With DFT-PBEsol, we obtain for K3Ta2NbO9 [P4/mmm] (under biaxial strain of -1% in the (110) plane) a V/N of 12.5 Å^3/atom.

With AM05, we obtain for rocksalt CdS a V/N of 19.8 Å^3/atom. As measured, CdS (F-43m) has a volume of 24.81 Å³/atom (diffraction).